Simulation summary

Task: estimate the PBE result for monoclinic LaTiO3Se (C2/m, No. 12).
Answer: mean atomic volume 17.3 Å3/atom

Task: estimate the r2SCAN result for orthorhombic KMo2Se4 (potassium molybdenum selenide) (Pmm2, No. 25).
Answer: mean atomic volume 24.4 Å3/atom

Q: What does r2SCAN+U give for tetragonal Au3Mo2F20 (gold molybdenum fluoride) (P4/m, No. 83)?
A: The mean atomic volume is 24.1 Å3/atom.

Task: estimate the r2SCAN+U result for monoclinic Fe3RuV2O12 (iron ruthenium vanadium oxide) (Cc, No. 9).
Answer: mean atomic volume 10.4 Å3/atom

Task: estimate the PBE result for rhombohedral MgSnN2 (magnesium tin nitride) (R-3m, No. 166).
Answer: mean atomic volume 11.5 Å3/atom

Q: What does r2SCAN give for tetragonal NaZn4TlSb4 (sodium zinc thallium antimonide) (I4, No. 79)?
A: The mean atomic volume is 25.8 Å3/atom.

Q: What does r2SCAN give for orthorhombic Lu3Ir2Ge3 (lutetium iridium germanide) (Cmcm, No. 63)?
A: The mean atomic volume is 19.0 Å3/atom.
When it is measured, the volume is 19.00 Å³/atom (diffraction).

Task: estimate the r2SCAN+rVV10 result for rhombohedral ZrIBr (R3m, No. 160).
Answer: mean atomic volume 27.9 Å3/atom

Q: What does r2SCAN give for rhombohedral K2B2S3O13 (R32, No. 155)?
A: The mean atomic volume is 14.5 Å3/atom.

Task: estimate the r2SCAN result for W6Co7 (R-3m).
Answer: mean atomic volume 12.8 Å3/atom

Q: What does r2SCAN+U+rVV10 give for orthorhombic Mn2CrCl6 (manganese chromium chloride) (Pnnm, No. 58)?
A: The mean atomic volume is 22.1 Å3/atom.

Task: estimate the r2SCAN result for cubic WRh2Zn intermetallic (Fm-3m, No. 225).
Answer: mean atomic volume 14.3 Å3/atom